Computed values

compound & symmetry & case & functional & volume [Å³ per atom] & experiment \\
\hline
TaCr$_3$Si$_4$ & R3 & - & revPBE & 13.3 & - \\
Rb2TlSbCl6 & Fm-3m & - & PBEsol & 34.5 & - \\
LaAs & P63/mmc & started as NiAs type & RPBE & 31.5 & LaAs (Fm-3m): volume 28.72 Å³/atom (diffraction) \\
Mg$_2$LaTaO$_6$ & C2/m & - & SevenNet-l3i5+D3(BJ) (machine-learned potential) & 13.4 & - \\